Computed values

VMnIr2 [P4/mmm], neutral Ir-on-V antisite, 32-atom cell; r2SCAN+rVV10 (remark: doubtful); density of states within about 0.4 eV of the Fermi level: 0.845 states/eV per atom; spin polarisation near the Fermi level: -19.15 %; net spin moment of the cell: 13.56 μB; largest spin moment on one atom: 3.217 μB
wolframite-type scandium tantalate, substitutional yttrium on the scandium site, 1 out of 4; DFT-r2SCAN; substitution energy: -0.13 eV
Ti2Ir6B [Fm-3m], Nb substituting for Ti, 1 in 8; DFT-PBEsol; density of states within about 0.4 eV of the Fermi level: 0.411 states/eV per atom
intermetallic Pt2AgCu4 [R3m, rhombohedral], (11-20) surface, slab thickness = 6.7 Å; DFT-PBEsol; work function: 4.71 eV
Al2Se2Te [Immm, orthorhombic]; DFT-PBEsol; bulk modulus: 51 GPa
intermetallic IrRh2CoAl4 [R-3m, rhombohedral], (11-20) surface, slab thickness = 8.3 Å; r2SCAN+rVV10; work function: 5.10 eV
ZnRhF6 [R-3]; DFT-HSE06; theoretical gap between filled and empty levels: 2.184 eV; largest spin moment on one atom: 0.693 μB
Nb6WZn [I4/mmm], neutral W vacancy, 32-atom cell, from the pure elements; DFT-r2SCAN; formation energy: 2.19 eV
intermetallic Mg15Y [P-6m2, hexagonal], substitutional lead on the magnesium site (site 1 of 5), 1 out of 45; DFT (LDA) (remark: doubtful: it includes the strain energy of another functional's geometry); substitution energy: -0.34 eV
intermetallic Hf3Zr3ZnBi2 [P31m, trigonal]; BEEF-vdW; density of states within about 0.4 eV of the Fermi level: 0.621 states/eV per atom
Nb4AlC2P [P-6m2, hexagonal]; DFT-r2SCAN; lattice constant a: 3.214 Å; lattice constant c: 12.68 Å
SrAu2SiTe3Se [P1, triclinic]; DFT-PBEsol; formation energy: -0.48 eV per atom
chromium nitride Cr3N2, thin (0001)-oriented layer, approx. thickness 7 Å, C instead of the outermost N; BLYP; work function: 5.65 eV
MnP-type tungsten phosphide [Pnma, orthorhombic]; DFT-r2SCAN; lattice constant a: 5.734 Å; lattice constant b: 3.266 Å; lattice constant c: 6.210 Å [observed: a = 5.717, b = 3.238, c = 6.219 Å (diffraction, on the paper's own axes)]
Cs3AgO [P63/mmc]; DFT-PBEsol; volume: 38.6 Å³ per atom
Hg2Zn3Se3Te2 [R3m], (11-20) surface, 8.5 Å film; r2SCAN+rVV10 (remark: doubtful: it includes the strain energy of another functional's geometry); surface energy: 0.30 J/m²
SrFeO6I [P312, trigonal]; DFT-PBEsol (remark: not the ground state); bulk modulus: 94 GPa
Sc2InN3 [P4/mmm], Se substituting for N (next to 1 In and 5 Sc), 1 in 24; DFT-HSE06; theoretical widest gap near the Fermi level: 0.982 eV; theoretical gap between filled and empty levels: 0.000 eV
potassium tetrafluoronickelate(II) [I4/mmm, tetragonal], (001) surface, slab thickness = 6.5 Å; sX-LDA (remark: not the ground state); ionization potential: 7.81 eV
intermetallic Pd3AgCu2 [P-3m1, trigonal], (10-10) surface, slab thickness = 4.7 Å; DFT-PBEsol; surface energy: 1.81 J/m²
InSiS3 [C2/m, monoclinic], atomically thin sheet, number of layers: 2; PBEsol+D3(BJ); ionization potential: 5.67 eV
iron cobalt aluminum carbide FeCo2AlC [P2/m, monoclinic], substitutional molybdenum on the iron site, 1 out of 6; DFT-r2SCAN; lattice constant a: 3.784 Å; lattice constant b: 3.758 Å; lattice constant c: 3.757 Å; mean distance from the doped site to its 2 nearest neighbours: 2.009 Å; change in volume per atom: 1.507 %
calcium copper silicide CaCu2Si [R-3m, rhombohedral]; SCAN+rVV10; density of states within about 0.2 eV of the Fermi level: 0.322 states/eV per atom; mean Fermi velocity: 7.187 10⁵ m/s
intermetallic AgCu2Al [P4mm, tetragonal], neutral aluminum vacancy, relative to the pure elements, supercell of 32 atoms; DFT-HSE06 (remark: doubtful: it includes the strain energy of another functional's geometry); formation energy: 1.15 eV
intermetallic Ir2Rh [I4/mmm, tetragonal], (100) surface, slab thickness = 5.4 Å; DFT-r2SCAN; work function: 4.98 eV
Ag2MnI4 [P-42m], Cu substituting for Mn, 1 in 4; DD-RSH-CAM (remark: doubtful); theoretical widest gap near the Fermi level: 2.795 eV; theoretical gap between filled and empty levels: 2.795 eV; net spin moment of the cell: 14 μB; largest spin moment on one atom: 4.637 μB
LaRhSn [P-62m], (10-10) surface, 12.8 Å film; DFT-PBEsol; work function: 2.79 eV
Ga4NP2As [Pmm2, orthorhombic], substitutional silicon on the arsenic site, 1 out of 4; DFT-r2SCAN (remark: doubtful); net spin moment of the cell: 0.259 μB; largest spin moment on one atom: 0.039 μB
rhodium zinc germanide Rh4ZnGe2 [P4/mmm, tetragonal], substitutional cadmium on the zinc site, 1 out of 4; DFT-PBEsol; density of states within about 0.4 eV of the Fermi level: 0.370 states/eV per atom
delafossite YCuO2 [R-3m, rhombohedral], substitutional phosphorus on the oxygen site, 1 out of 26; DFT-HSE06; net spin moment of the cell: 1 μB; largest spin moment on one atom: 0.279 μB
CaC2N2S2 [C2/c, monoclinic]; DFT-r2SCAN; shear modulus (Hill average): 19.23 GPa; Young's modulus (Hill average): 48.30 GPa; Poisson's ratio (Hill average): 0.256; longitudinal speed of sound in a polycrystal: 5.231 km/s; transverse speed of sound in a polycrystal: 2.997 km/s; elastic Debye temperature: 383.2 K
zirconium ruthenium platinum silicide Zr2RuPt3Si4 [P-4m2, tetragonal], neutral antisite ruthenium on the platinum sublattice (4-fold site), 30-atom supercell; DFT-HSE06; density of states within about 0.4 eV of the Fermi level: 0.365 states/eV per atom